How well do first-principles methods describe Mn2AlB2 MAB phase (Cmmm)?

Shear modulus
- calculated, PBEsol: 168 GPa
- experiment: 102 GPa (with 9 to 12 vol% of impurity phases, at 300 K, by resonant ultrasound spectroscopy, on a polycrystal)

Band gap
- calculated, AM05: 0.00 eV
- calculated, LDA: 0.00 eV
- calculated, SCAN: 0.00 eV
- calculated, PBE: 0.00 eV
- calculated, MS2: 0.00 eV
- calculated, TPSS: 0.00 eV
- calculated, LDA (VWN): 0.00 eV
- calculated, r²SCAN: 0.00 eV
- calculated, PBEsol: 0.00 eV
- calculated, PW91: 0.00 eV
- calculated, BEEF-vdW: 0.00 eV
- calculated, HSE06: 0.00 eV
- calculated, WC: 0.00 eV
- calculated, TASK: 0.00 eV
- experiment: 0 eV (metallic, no gap)

Young's modulus
- calculated, PBEsol: 409 GPa
- experiment: 243 GPa (with 9 to 12 vol% of impurity phases, at 300 K, by resonant ultrasound spectroscopy, on a polycrystal)

Volume
- calculated, r²SCAN: 8.908 Å³/atom
- calculated, PBEsol: 8.833 Å³/atom
- calculated, PBE: 9.065 Å³/atom
- calculated, r²SCAN+rVV10: 8.865 Å³/atom
- calculated, PET-OMat-S (machine-learned potential): 9.043 Å³/atom
- calculated, CHGNet 0.3.0 (machine-learned potential): 9.261 Å³/atom
- calculated, rev-vdW-DF2: 9.01 Å³/atom
- calculated, optPBE-vdW: 9.107 Å³/atom
- calculated, MACE-MPA-0 (machine-learned potential): 9.041 Å³/atom
- calculated, SevenNet-0 (machine-learned potential): 9.103 Å³/atom
- calculated, SevenNet-l3i5 (machine-learned potential): 9.095 Å³/atom
- calculated, BEEF-vdW: 9.061 Å³/atom
- calculated, HSE06: 8.792 Å³/atom
- calculated, HSEsol: 8.639 Å³/atom
- experiment: 9.35 Å³/atom (diffraction)